Simulation summary

We ran r2SCAN on polar orthorhombic (Pca21) Hf0.25Zr0.75O2 with uncompensated vacancies on 1.56% of the O sites (stress-free, one quasi-random Zr24Hf8O63 cell, uniform polarization reversal with oxygen crossing the cation planes, through Pbcm) (remark: the same calculation in r2SCAN+rVV10 missed its lab check; real films switch at far lower fields) and found that its intrinsic Ec from the steepest slope of the path (forward) is 15.2 MV/cm and its intrinsic coercive field for backward switching, from the steepest slope of the energy path is 15.1 MV/cm. We ran transition-state theory on HSE06-D3(BJ)//r2SCAN+rVV10 (no better than guessing on published processes) on the initial uptake of MoO2Cl2 after the inhibitor butanethiol (100 Pa; a layer with a one-molecule gap in each cell wherever it stays) on Si(110), with one H on each top Si atom versus amorphous HfO2 with 6.7 OH per nm² (precursor at 10 Pa) (remark: r2SCAN+rVV10 missed its lab check on sticking probabilities; first steps on ideal surfaces, not a film's selectivity; one patch of a glass that a learned potential made; this approach missed its lab check on selectivity; uptake on H-terminated Si(110) is rough) and found that its log10 of the uptake rate on H-terminated Si(110) over that on HfO2 (250 °C) is -7.5 and its log10 of the uptake rate on H-terminated Si(110) over that on HfO2 (400 °C) is -6.7. When gaseous WCp(CO) (name: carbonyl(cyclopentadienyl)tungsten) is calculated with ωB97X-D3(BJ) (remark: a ground state's spin is unsure), the Hirshfeld charge of the tungsten atom is 0.18 e, the charge on the Cp moiety from Hirshfeld population analysis is 0.01 e, the Hirshfeld fragment charge of CO is -0.18 e, the unpaired spin population on tungsten from Hirshfeld analysis is 3.75, the Hirshfeld spin density on the cyclopentadienyl ligand is 0.44 and the Hirshfeld spin density on the CO ligand is 0.81. We ran HISS on missing O atom near the interface of amorphous Al2O3 with amorphous In3GaZn2O8 (2.6 Å into the amorphous In3GaZn2O8 from interface 1, at a site bonded to 3 In + 1 Zn, Fermi level at the VBM of amorphous In3GaZn2O8, against O2 molecules) (remark: one site in one model; not converged with the cell's size; not checked against measurements) and found that its defect formation energy in charge state +1 is 0.92 eV. When Cu in an interstitial position (Cu_i) in α-Ga2O3 is calculated with DD-RSH-CAM (remark: a lower state may be missing; this method missed its lab check on levels), the spectral width of the emission at T = 300 K (e⁻ capture, initial q = +3) is 0.78 eV. We ran optB88-vdW//rev-vdW-DF2 on the step in which adsorbed CH3C(CH2)C(CH3)CH2O and adsorbed O react to give adsorbed CH3C(CH2)C(CH3)CHO and adsorbed OH on Ru(10-15) (remark: not checked against measurements) and found that its surface reaction energy ΔE, each adsorbate in its own cell is -0.32 eV. When gaseous NbS2 (name: niobium disulfide) is calculated with B2GP-PLYP-D3(BJ)//ωB97X-D3(BJ) (remark: not checked against measurements), the ionisation energy (vertical) is 7.62 eV, the adiabatic IP is 7.67 eV, the vertical electron affinity (VEA) is 1.75 eV, the adiabatic electron affinity is 1.97 eV and the anion VDE is 2.25 eV. When Al(CH3)3I_ads on molybdenum (111) is calculated with r2SCAN+rVV10//rev-vdW-DF2 (remark: the same calculation in rev-vdW-DF2 missed its lab check), the formation energy (reference phases: Al(s), CH4(g), HI(g), H2(g)) is -1.94 eV. We ran transition-state theory on HSE06-D3(BJ)//r2SCAN+rVV10 on the reaction N-H* + MoF6 → N-MoF5* + HF at a full inhibitor layer of acetic acid (bound by AcOH + NH2* → C2H3O2* + NH3; 4.3 per nm²), less one molecule per cell, on amorphous Si3N4 with 4.3 NH2 and 4.3 NH per nm² (1.16 nm² cell, gas at 10 Pa) (remark: not checked against measurements; its edge-sharing tetrahedra may be unusually reactive; one patch of a glass that a learned potential made; the slab has a lower form; with estimated vibrations) and found that its common logarithm of the net per-site reaction rate in s⁻¹ at 250 °C, competition from other reactions ignored is -5.0, its common logarithm of the net per-site reaction rate in s⁻¹ at 400 °C, competition from other reactions ignored is -4.0 and its common logarithm of the net per-site reaction rate in s⁻¹ at 550 °C, competition from other reactions ignored is -3.2. We ran r2SCAN+rVV10 on wurtzite GaN co-doped with Li (12.5% of cation sites) and Ta (12.5% of cation sites) (stress-free, one quasi-random Ga36Li6Ta6N48 cell) and found that its theoretical density is 6.419 g/cc, its effective IR-active phonon frequency for E ⊥ c is 495 cm⁻¹ and its effective IR-active phonon frequency for E ∥ c is 315 cm⁻¹. When the product-complex minimum on the gas-phase potential energy surface for the protolysis InF3 + HCl → InClF2 + HF (singlet) is calculated with PW6B95-D3(BJ)//ωB97X-D3(BJ) (remark: not checked against measurements), the enthalpy at 298 K with respect to the infinitely separated reactants is -116.4 kJ/mol. When monoclinic (P21/c) Hf0.5Zr0.5O2 with Ge on 6.25% of the cation sites (clamped to the polar phase's (111) plane at +1% biaxial strain, in its own lowest orientation, one quasi-random Hf15Zr15Ge2O64 cell) is calculated with r2SCAN+rVV10 (remark: not checked against measurements; the monoclinic phase is strongly distorted), the shortest pseudocubic lattice parameter is 5.066 angstrom, the intermediate axis length of the pseudocubic unit cell is 5.165 angstrom and the largest of the three pseudocubic cell lengths is 5.408 angstrom. We ran PBEsol on r2SCAN geometries on the I1 stacking fault on (0001) in Cd1 Se1 (space group P6_3mc) (remark: not checked against measurements) and found that its fault energy per unit area is -1.6 mJ/m². We ran r2SCAN on Si3Ge (P-4m2) with Sb on 4.17% of the Si sites (1.5×10²¹ cm⁻³) (ordered alloy, periodic array of neutral dopants, site beside 2 Si and 2 Ge, at the undoped r2SCAN lattice, site symmetry mm2, no spin-orbit coupling) (remark: not checked against measurements; another form is close in energy, and other methods may prefer it) and found that its EF − EC (rigid-band approximation, undoped host at the same electron concentration) is 0.539 eV and its density of states at the Fermi energy for a rigid-band model of the pristine host with equal electron density is 7e+21 per eV per cm³. We ran HSE06 on Ag substituting for C (AgC) in 3C-SiC and found that its dNN(Ag–Si) at q = +3 is 2.33 angstrom, its off-center distance of the Ag dopant, charge state +3 is 0.02 angstrom, its dNN(Ag–Si) at q = +2 is 2.31 angstrom, its off-center distance of the Ag dopant, charge state +2 is 0.40 angstrom, its dNN(Ag–Si) at q = +1 is 2.31 angstrom and its off-center distance of the Ag dopant, charge state +1 is 0.47 angstrom. When the unimolecular decomposition of GeHI3(g) to GeHI2(g) and I(g) is calculated with ωB97M-V//ωB97X-D3(BJ) (remark: not checked against measurements), the bond cleavage energy at 0 K is 2.43 eV. When O⁻ formation from gas-phase RuO2Cl2⁻ by neutral loss of RuOCl2 is calculated with ωB97M-V//ωB97X-D3(BJ) (remark: not checked against measurements; unsure, as CCSD(T) disagrees; a ground state's spin is unsure), the D(0 K) is 5.58 eV. When AlN in the flat-layer P6_3/mmc-type hexagonal structure (planarity imposed), 8.33% of cation sites occupied by Lu (stress-free, one quasi-random Al44Lu4N48 cell) is calculated with r2SCAN+rVV10 (remark: not checked against measurements), the total energy difference with respect to the wurtzite phase is 201.5 meV per formula unit. We ran B3LYP-D4/C-PCM on the Si(NH2)3-NHSi(NH2)3 cluster model of silicon nitride at the third transition state of Si–N cleavage by HF2⁻(aq) (3 further explicit waters, etchant at 1 mol/L, associative path; at this point: H transfer) and found that its Si-N bond distance (bond to the leaving group) is 1.886 angstrom and its magnitude of the unstable-mode frequency is 1017 cm⁻¹. We ran ωB97M-V//ωB97X-D3(BJ) on gaseous GeMe3(dmae) (name: (2-dimethylaminoethoxy)trimethylgermane) and found that its proportion of N 2p character in the vertically ionised molecular orbital is 61 %, its proportion of H 1s character in the vertically ionised molecular orbital is 20 %, its proportion of C 2p character in the vertically ionised molecular orbital is 9 % and its root-mean-square radius of the orbital emptied on vertical ionisation is 1.8 angstrom. When As on Al's site in α-Al2O3 (space group R-3c) (charge -2, As relaxed off the site, no free-carrier scattering, averaged over directions) is calculated with PBEsol (partly with r2SCAN force constants) + T-matrix and Boltzmann transport (remark: the same calculation in r2SCAN missed its lab check on dopants that give free carriers; the defect's scattering is probably a little low), the defect concentration for a 10% reduction in lattice thermal conductivity at 300 K is 1.5e+19 per cm³ and the defect concentration for a 50% reduction in lattice thermal conductivity at 300 K is 2.3e+20 per cm³. We ran B3LYP-D4/C-PCM with 12 explicit outer waters on [Sr(OH)2(H2O)5](aq) (pentagonal bipyramidal, singlet) and found that its d_avg(Sr–OH) is 2.490 angstrom, its mean Sr–O(H2O) bond length is 2.696 angstrom, its nHB donated to outer-shell waters is 9 and its no. of H-bonds accepted from outer H₂O is 7. When dissolved W in Cu (space group Fm-3m) is calculated with RPBE on r2SCAN geometries (remark: the same calculation in r2SCAN missed its lab check on differences between solutes), the Q_vac (equilibrium, from the most stable site) is 2.05 eV. When an O atom (in C2F3O2; bonded to C, and to Si of the surface) of reacted CF3COOH (split into C2F3O2 (on Si) and H (on O)) on dehydrated amorphous SiO2 surface exposing strained silicon atoms and bearing 1.4 free OH groups per square nanometer (coverage 0.69 per nm²) is calculated with r2SCAN ΔSCF on r2SCAN+rVV10 geometries (remark: not checked against measurements; one small patch, and a learned potential made the glass; the surface is metastable, as it has a lower form; other products may be lower), the O 1s binding energy shift relative to O bonded to C in gas-phase CF3COOH is 0.34 eV, the initial-state part of BE(O 1s) − BE(1s of C-bonded O in CF3COOH gas) is 1.37 eV and the electronic relaxation part of the oxygen 1s XPS shift, referenced to O attached to C in CF3COOH vapour is -1.03 eV. We ran r2SCAN+rVV10 on wurtzite Al0.75Sc0.25N doped with O (12.5% of anion sites), charge-compensated by cation vacancies (4.17% of cation sites) (stress-free, one quasi-random Al34Sc12N42O6 cell) (remark: not checked against measurements) and found that its unit-cell dimension a is 3.228 angstrom and its lattice constant c is 4.973 angstrom. When the gas-phase dissociation Te(NH2)(NEtMe) → Te(NH2) + NEtMe is calculated with ωB97M-V//ωB97X-D3(BJ) (remark: not checked against measurements), the bond cleavage energy at 0 K is 1.79 eV. When HF2⁻-induced indium–nitrogen bond scission in [In(OH)3–NH2]⁻(aq) (a molecular model of InN under basic conditions) (3 further explicit waters, etchant at 1 mol/L, a path on which the metal first binds the new group) is calculated with LC-ωPBE-D3(BJ)/SMD//B3LYP-D4 (remark: this method missed its lab check; continuum solvation is poor at so high a charge; the metal has fewer neighbors than in many solids, so may react far more easily than its film; the metal may hold too few waters; ωB97M-V's barriers on metals are below measured ones), the activation free energy at 25 °C (largest rise from the reactants or any earlier minimum) is 31.4 kJ/mol and the common logarithm of the transition-state theory (TST) rate per bond per second in 1 molar etchant at 25 °C is 7.3. When Pt substituting for Si (PtSi) in zincblende Ge0.5Si0.5 (with the pure elements as reservoirs) is calculated with r2SCAN with HSE06 band edges (remark: not checked against measurements), the midgap formation energy is 0.73 eV and the lowest-formation-energy charge state at midgap is 0.00 e. When the gas-phase dissociative electron attachment e⁻ + Co(CO)3 → Co(CO)2⁻ + CO is calculated with r2SCAN-D4//ωB97X-D3(BJ) (remark: not checked against measurements; a ground state's spin is unsure), the 0 K thermochemical threshold energy is 0.71 eV. When the gas-phase dissociative electron attachment e⁻ + ZrPhCl3 → ZrCl3 + Ph⁻ is calculated with PBE0-D3(BJ)//ωB97X-D3(BJ) (remark: not checked against measurements), the 0 K thermochemical threshold energy is 2.45 eV. We ran PBEsol on HfO2:Al (Pca2₁, 6.25% cation-site substitution, 1.56% of O sites vacant for charge balance) ((111) film at -1% biaxial strain, one quasi-random Hf30Al2O63 cell, uniform polarization reversal with the polar and spacer layers swapping roles) (remark: the same calculation in r2SCAN+rVV10 missed its lab check; another path to the same state is lower; real films switch at far lower fields) and found that its intrinsic Ec from the steepest slope of the path (forward) is 9.3 MV/cm and its intrinsic coercive field for backward switching, from the steepest slope of the energy path is 8.1 MV/cm. We ran RPBE on Ca1 Sn1 (space group Cmcm) (axes c < a < b) and found that its length of lattice vector a is 4.884 angstrom, its lattice parameter b is 11.772 angstrom and its lattice parameter c is 4.442 angstrom. Experimentally, Ca1 Sn1 (Cmcm) has a = 4.81, b = 11.54, c = 4.35 Å (base-centered orthorhombic Cmcm, single crystal, single-crystal X-ray diffraction, on the paper's own axes).